DFT results

[PW91] lanthanum lutetium oxide (LaLuO3) (space group P3m1): average volume per atom = 15 Å³/atom
[r²SCAN] Ag2Cu3NiSn2 (space group R3m): density of states within about 0.2 eV of the Fermi energy = 0.312 states/eV per atom
[PET-OMAD-S (machine-learned potential)] Si (space group Pm-3m): average volume per atom = 16 Å³/atom; vs expt.: Si (Fd-3m): volume = 20.02 Å³/atom (298 K, diffraction)
[rigid-ion Morse (force field)] rutile-type ZrO2 (space group P42/mnm): lowest zone-center optical phonon frequency (negative if imaginary) = 145.8 cm-1